Calculated properties

Calculations on an isolated sheet of GeSb2Te4 with rev-vdW-DF2 (remark: doubtful) yield an ionization potential of 4.8 eV.
Calculations on tetragonal Li12WMoN8 (space group P-4m2, No. 115) with PBEsol yield a volume of 10 Å³ per atom.
With non-SCC DFTB (tight binding), we obtain for rhombohedral Si2C3 (space group R3m, No. 160) (at a pressure of 6 GPa) a volume of 10 Å³ per atom.
With r2SCAN, we obtain for monoclinic Ti2MoIrSi4 (space group Pm, No. 6) (remark: doubtful: the average over energy may be far from the value at the Fermi level itself, and can even change the other way) a density of states within about 0.2 eV of the Fermi level of 0.463 states/eV per atom.
With PBEsol, we obtain for trigonal CoPdNi (space group P3m1, No. 156) a formation energy of 0.1 eV per atom.
With GW (G0W0 from PBE), we obtain for rhombohedral ScInO3 (space group R3c, No. 161) a computed band gap of 4.2 eV.
Calculations on trigonal In4PAs2Sb (space group P3m1, No. 156) (P3m1-type order, 10% pairs of dissimilar atoms) with PET-MAD-S 1.6+D3(BJ) (machine-learned potential) yield a volume of 29 Å³ per atom.
With HSE06@PBE, we obtain for KNbO3 (space group Amm2) (-1% uniaxial strain along [100]) a computed band gap of 4.1 eV.
Calculations on cubic MnNi3 (space group Pm-3m, No. 221) (lattice parameters set to MnPt3 values) with LDA yield a mean distance to the nearest neighbour of 2.714 Å and a mean distance from the Ni site to its 12 nearest neighbours of 2.714 Å.
Calculations on hexagonal NbP (space group P-6m2, No. 187) with PBEsol yield a volume of 16 Å³ per atom.
Calculations on tetragonal Cd4S2TeSe (space group P4mm, No. 99) with PBE yield a density of states at the Fermi level of 0.130 states/eV per atom.
With rVV10, we obtain for orthorhombic ordered W0.5Mo0.5Se3 (space group Amm2, No. 38) a density of 6.108 g/cm³, a mean distance to the nearest neighbour of 2.420 Å, a lattice constant a of 4.960 Å, a lattice constant b of 4.875 Å, a lattice constant c of 16.95 Å and a mean distance from the Se site to its first shell of neighbours of 2.503 Å.
Calculations on monoclinic Mo4SSe5Te2 (space group Pm, No. 6) (-2.25% [010] uniaxial strain) with revTPSS yield a mean electron effective mass of 0.52 electron masses.
When Ga2AlN3 (alloy, P63mc) is measured, the band gap is 4.09 eV (film, photoluminescence peak). With HSEsol, we obtain for Ga2AlN3 (space group P63mc) a computed band gap of 3.8 eV.
With PBE, we obtain for TaSbO5 (space group I4mm) (at 7.5 GPa) a computed smallest direct gap of 2.203 eV.
Calculations on orthorhombic RbKNb2O6 (space group Amm2, No. 38) with PBEsol yield a volume of 13 Å³ per atom.